Simulation summary

TiN electrode on a bilayer dielectric of 2.3-nm-thick HfO2 and 0.5-nm-thick SiO2 with 3 nitrogen atom(s) in the oxygen plane | PBEsol rigid separation | work of separation per unit area: 7.44 J/m^2
YOF (P4_222) | r2SCAN | formation enthalpy: -4.13 eV atom⁻¹; vs experimental value: YOF (R-3m): formation enthalpy -1235 kJ/mol, or -4.266 eV/atom (powder, 298 K, oxide melt drop solution calorimetry)
Al-doped 4H-SiC (10^19.2 cm⁻³) grown at 1800 °C with an anion share of 1 | VASP (PBEsol with hybrid band edges) | common logarithm of the number of holes per cubic centimeter: 16.81 | acceptor energy level: 0.354 eV | log10 of the number of compensating elementary charges per cm³: 15.77 | supersaturation of the dopant: -0.429 eV
threefold oxygen vacancy next to both dopants in (Sn, Sc) co-doped HfO2 at Δμ(O) = −3 eV | HSE06 | photoionization energy of the first trapped electron: 3.75 eV | E_bind: 1.35 eV
Si: silicon with 3 B and 1 Ga added, and 3 Si removed, in charge state −1, structure 73f6d1 | Our DFT code (PBEsol) | energy referenced to the starting point: 0.14 eV
Tl3SbS4 (I-43m) | r²SCAN+rVV10 | formation enthalpy: -0.36 eV atom⁻¹
Cs2CuHS2 (P2_1/m) | HSE06 | calculated band-gap energy: 2.74 eV
WSe2 grown at 1100 °C (anion share 0.75) with Ta at a doping level of 10^19.3 cm⁻³ | Our DFT code (r²SCAN) | common logarithm of the number of holes per cubic centimeter: 18.86 | supersaturation of the dopant: -0.959 eV